{"formula": "Fe2P-type palladium silicide", "experiment": "volume 13.94 Å³/atom (diffraction)", "xc": "HSEsol", "V/N [Å3/atom]": 13.6}
{"formula": "CuGa5Te8", "sg": "C2", "case": "neutral V_Ga defect (site 1 of 4), 42-atom supercell, elemental reference states", "xc": "r²SCAN", "remark": "doubtful", "formation energy E_f [eV]": 2.33}